First-principles data

Within r²SCANh, PbCu15Zn8GaSn7S32 (P1, #1) is found to have a heat of formation of -0.61 eV/atom.
Ho2ScRu2Si3 (C2/m) was studied in r²SCAN, where its density equals 7.56 g/cc, its decomposition energy (negative if stable) equals 20 meV/atom and its DOS(E_F) equals 0.37 per eV per atom.
Ni16CuSn3GePTeSe (Imm2, #44) was studied in r²SCAN, where its volume equals 13.2 Å³/atom.
Within r²SCAN, SrCN2 (P6_3/mmc, #194) is found to have a heat of formation of -0.98 eV/atom. In experiments on SrCN2 (phase not stated), the formation enthalpy is -72.5 kcal/mol (298 K).
Within r²SCAN, Ca3CuGa2P3S (R3m, #160) is found to have a net magnetic moment μ of 0.00 Bohr magnetons per atom.
Within HSE06, Ca9Si4O16(O2) (P2_1/c, #14) is found to have a volume of 14.3 Å³/atom.
CrGeSbO6 (P4_2nm, #102) was studied in r²SCAN+U, where its site magnetic moment (max.) equals 2.42 μB, its magnetization equals 0.00 T and its lowest energy among non-FM spin configurations, referenced to FM equals -2 meV per magnetic atom.
CuGeO3 (C2/m, #12) was studied in r²SCAN+U, where its volume equals 12.7 Å³/atom. Experiment gives CuGeO3 (Pmma) a volume of 11.95 Å³/atom (diffraction).
Within band alignment in G0W0 (on r²SCAN's bands), the (0001) surface of CdCl2 (P-3m1) is found to have an IP (G0W0) of 9.81 eV and a G0W0 electron affinity of the most stable surface of 3.83 eV.
ZrFe24Ni23 (Fmmm, #69) was studied in PBEsol, where its site magnetic moment (max.) equals 2.54 μB, its magnetization equals 1.63 T, its abs((N_↑ − N_↓)/(N_↑ + N_↓)) at E_F equals 30 % and its lowest energy among non-FM spin configurations, referenced to FM equals 57 meV per magnetic atom.
CaPdZnSi2 (I-4m2, #119) was studied in r²SCAN, where its bulk modulus B equals 101 GPa.
Within r²SCAN, Ba3YCu4O8 (P4/mmm, #123) is found to have a volume of 15.0 Å³/atom.
Within r²SCAN, Lu12BeZr10O38(SO4) (Cm, #8) is found to have a density of 6.13 g/cc and an energy of cohesion of 7.06 eV/atom.
Within r²SCAN, Pr8CoV3O16(AsO4)4 (I-42m, #121) is found to have a heat of formation of -2.74 eV/atom.
Ca3TeO6 (R-3, #148) was studied in PBEsol, where its volume equals 14.0 Å³/atom.
CsY6Au14 (P4/mmm, #123) was studied in r²SCAN, where its bulk modulus B equals 72 GPa.